| crystal | space group | system | theory | remark | result | measured |
|---|---|---|---|---|---|---|
| L12 AuCu3 | Pm-3m | - | GGA-PBEsol | - | average DOS within approximately ±0.2 eV of the Fermi level 0.256 states/eV per atom; direction-averaged ω$_{p}$ 7.271 eV; direction-averaged resistivity scaling figure of merit (ρ$_{0λ}$) 9.449 10⁻¹⁶ Ω m² | - |
| cupric oxide | P4$_{2}$/mmc | - | GGA-PBE | - | average DOS within approximately ±0.2 eV of the Fermi level 0.565 states/eV per atom; mean Fermi speed 2.916 10⁵ m/s | - |
| silver perrhenate | I4$_{1}$/a | - | GGA-PBE | - | average volume per atom 15.1 Å³/atom | volume = 14.18 Å³/atom (297 K, diffraction) |
| ordered In$_{0.75}$Al$_{0.25}$N | R3m | - | optB88-vdW | - | computed bandgap energy 0.28 eV | - |
| InAl$_{2}$P$_{2}$As | P3m1 | [1-100], [11-20] shear strain component = +3.38% | DFT-LDA | - | effective mass of electrons 0.35 m_e | - |
| Ti$_{5}$NiBSi$_{2}$ | Amm2 | - | GGA-PBEsol | - | average DOS within approximately ±0.2 eV of the Fermi level 0.940 states/eV per atom | - |
| InAlO$_{3}$ | P6$_{3}$/mmc | (0001) in-plane biaxial strain of +1.5% | r²SCAN | - | average volume per atom 11.1 Å³/atom | - |
| CoSe | P63/mmc | at 2 GPa | GGA-PBEsol | - | average volume per atom 13.8 Å³/atom | CoSe (P63/mmc) at ambient pressure: volume = 15.12 Å³/atom (diffraction) |
| Ba$_{2}$ZrTiO$_{6}$ | P4/mmm | (110) in-plane biaxial strain of +1.5% | SevenNet-0+D3(BJ) (machine-learned potential) | - | average volume per atom 14.3 Å³/atom | - |
| Mn$_{4}$HgPb | P-6m2 | - | GGA-PBEsol | - | average volume per atom 16.3 Å³/atom | - |
| monoclinic NaOH | P21/m | +0.8% uniaxial strain along [001] | GGA-PBE | - | longest O–neighbour distance in the first coordination sphere 0.973 Å | - |
| Ba$_{2}$ZrSnO$_{6}$ | P4/mmm | (001) in-plane biaxial strain of +1% | rigid-ion Morse (force field) | - | lowest optical-branch frequency at the BZ center (negative for an imaginary mode) 94.13 cm-1 | - |
| CaPb2 | P63/mmc | - | r²SCAN | - | formation energy -0.40 eV per atom | - |
| Co$_{2}$CS | Pmn2$_{1}$ | -1.5% biaxial strain in (010), no Poisson relaxation | DFT-LDA | - | average DOS within approximately ±0.2 eV of the Fermi level 0.735 states/eV per atom | - |
| cubic double perovskite strontium chromium rhenium oxide | - | (111) in-plane biaxial strain of +3% | GGA-PBE | doubtful | lattice constant a 7.971 Å; theoretical density 6.694 g/cm³; nearest-neighbor distance averaged over all atoms 2.145 Å; shortest O–neighbor distance in the first coordination shell 1.989 Å; longest O–neighbour distance in the first coordination sphere 1.996 Å; ε$_{zz}$ (z normal to the (111) plane) -2.268 % | unstrained Sr2CrReO6 (Fm-3m): a = 7.815 Å (powder, X-ray diffraction) |
| La$_{2}$YSc$_{3}$O$_{9}$ | P-3m1 | - | vdW-DF-C09 | doubtful: it includes the strain energy of another functional's geometry | formation energy -3.59 eV per atom | - |
| TaVSe$_{5}$ | I4mm | lattice fixed to that of TaNbSe$_{5}$ | GGA-PBEsol | - | average DOS within approximately ±0.2 eV of the Fermi level 0.603 states/eV per atom; spin polarization P close to the Fermi level 38.99 %; largest on-site spin moment 0.939 μB | - |
| WSe3 | P6/mmm | - | r²SCAN | - | average DOS within approximately ±0.4 eV of the Fermi level 0.661 states/eV per atom | - |
| Ba$_{2}$FeNiO$_{6}$ | P4/mmm | - | PET-OMat-S (machine-learned potential) | - | B$_{0}$ 103 GPa | - |
| Ti2Si3C5 | P3m1 | +1.6% uniaxial strain along [1-100] | DFT-LDA | doubtful | hole effective mass m$_{h}$* harmonically averaged over directions 0.709 m_e | - |
| ZrTiCo$_{2}$P$_{2}$ | P-4m2 | - | BLYP | - | lowest optical-branch frequency at the BZ center (negative for an imaginary mode) 150.1 cm-1; ⟨ε$_{∞}$⟩ 18.86; direction-averaged n(0) 4.343 | - |
| Sc$_{2}$YAlO$_{6}$ | P-6m2 | - | MACE-MPA-0 (machine-learned potential) | - | B$_{0}$ 143 GPa | - |
| Dy$_{2}$CoPtO$_{6}$ | P2$_{1}$/c | - | PBE+U | - | average volume per atom 11.8 Å³/atom | - |
| BaSrHf2O6 | Fm-3m | -1.2% biaxial strain in the (001) plane | HSE06@PBE | - | computed direct band gap 5.438 eV | - |